Computed values

| Formula | Space group | Functional | Result |
|---|---|---|---|
| YSF | P2₁3, cubic | PBEsol ΔSCF, scaled to measurement | estimated energy of Ce³⁺'s lowest 4f-5d absorption 3.50 eV |
| L12 Cu₃Pd (111) surface | Pm3̄m, cubic | GGA-PBE | work function 4.77 eV |
| Mo₂ZnS₇ (001) surface | P4̄2₁m, tetragonal | r2SCAN+rVV10 | surface energy 0.11 J/m² |
| CsCl-type RuSi (210) surface | Pm3̄m, cubic | r2SCAN+rVV10 | work function 4.79 eV |